DFT results

AlAgSeTe in Cc, No. 9 / DFT-PBE / cell volume per atom 28.2 Å3/atom
ice VIII (H$_2$O), -1% (001) biaxial strain / HSE06@PBE / theoretical direct gap E$_g$,dir 7.584 eV [lab value: unstrained H2O (ice, P63/mmc): optical gap 7.4 eV (ultraviolet absorption edge)]
Ti3AlC2 in P63/mmc, +3% uniaxial strain along [0001] / DFT-PBEsol / unit cell dimension a 3.038 Å / lattice parameter c 19.06 Å / density 4.244 g/cc / mean distance to the closest neighbouring atom 2.231 Å / min. Al–1NN distance 2.954 Å / longest Al bond length in the first coordination shell 3.038 Å [lab value: unstrained Ti3AlC2 (312 MAX phase, P63/mmc): a = 3.078, c = 18.579 Å (polycrystal, XRD Rietveld refinement); unstrained Ti3AlC2 (P63/mmc): density 4.21 g/cm³]
Fe4Co in I4/mmm / vdW-DF-C09 / N(E) within ~0.2 eV of E$_F$ 0.722 states/eV per atom / spin polarisation in the vicinity of the Fermi level 24.85 % / largest on-site spin moment 2.545 μ_B
rutile (TiO$_2$) / PW91 (remark: doubtful: it includes the strain energy of another functional's geometry) / relative total energy (C2/m phase taken as zero) 36.22 meV atom⁻¹
Sn$_3$S$_5$Se in P3m1, No. 156 / DFT (LDA) / m$_h$* (harmonic average over directions) 0.540 m0
SnSi7C8 in Cm, at 3 GPa / DFT-r2SCAN / unit cell dimension a 21.18 Å / b 3.122 Å / lattice parameter c 5.416 Å / density 3.946 g/cc / mean distance to the closest neighbouring atom 1.884 Å / min. Sn–1NN distance 2.053 Å
ordered Ga$_{0.5}$Al$_{0.5}$As$_{0.5}$Sb$_{0.5}$ in R3m, No. 160, under an applied pressure of 3 GPa / PBE0@PBE / theoretical energy gap 1.70 eV
Cd3SSeTe in P3m1 / TPSS / E$_{form}$ -0.51 eV atom⁻¹
hexagonal close-packed Li, uniaxially strained by -2% along [11$\bar{2}$0] / PET-MAD-S 1.6 (machine-learned potential) (remark: without LO-TO splitting) / ω$_{max}$(Γ) 308 cm^-1
InBNP in P3m1, No. 156, in the unit cell of GaBNP / DFT-PBE / single-crystal elastic constant C33 590.6 GPa / single-crystal elastic constant C44 7.49 GPa / Poisson's ratio ν$_H$ in the Hill approximation 0.406
Al$_3$PAs$_2$ in I$\bar{4}$m2, No. 119, uniaxially strained by +2.25% along [100] / DFT-r2SCAN / theoretical direct gap E$_g$,dir 2.039 eV
RbKSe3 in Cmc21, on the lattice of RbKS3 / DFT-PBEsol / theoretical direct gap E$_g$,dir 0.780 eV
TaN in P6$_3$mc, No. 186 / r²SCAN+SOC / N(E) within ~0.2 eV of E$_F$ 0.189 states/eV per atom
CrW$_3$N$_4$ in P3m1, No. 156 / DFT-PBEsol / net magnetic moment μ 0.24 Bohr magnetons per atom
ilmenite (FeTiO$_3$) / DFT-PBE / N(E) within ~0.2 eV of E$_F$ 0.433 states/eV per atom / spin polarisation in the vicinity of the Fermi level -100 % / largest on-site spin moment 3.524 μ_B [lab value: ordered moment 4 μB (ilmenite, for Fe)]
ordered Nb$_{0.5}$Ta$_{0.5}$N in P$\bar{6}$m2, No. 187, -1.5% (0001) biaxial strain / PET-OMAD-S (machine-learned potential) / elastic strain energy 9.261 meV atom⁻¹ / mean in-plane stress σ$_∥$ (positive = tensile) -9.845 GPa
TiTa$_2$C$_3$ in P$\bar{3}$m1, No. 164, uniaxially strained by -1.2% along [0001] / DFT-PBE / cell volume per atom 10.8 Å3/atom
SrH2GeO4 in I-42d / DFT-PBEsol / E$_{form}$ -1.96 eV atom⁻¹
BiSb$_3$Se$_4$Te$_2$ in Pm, No. 6 / DFT-PBEsol / theoretical energy gap 0.21 eV
ZrGeO4 in I-4m2 / GW (G0W0@PBE) / theoretical direct gap E$_g$,dir 5.232 eV
Ti5SiN8 in F-43m, -1% biaxial strain in the (001) plane / DFT-PBE / cell volume per atom 10.4 Å3/atom
HfO2 in Pca21, +0.8% uniaxial strain along [010] / PET-MAD-S 1.6+D3(BJ) (machine-learned potential) / cell volume per atom 11.1 Å3/atom [lab value: unstrained HfO2 (P21/c): volume 11.53 Å³/atom (diffraction)]
Zn2SSe in P-4m2 / HSE06@PBE / theoretical energy gap 2.68 eV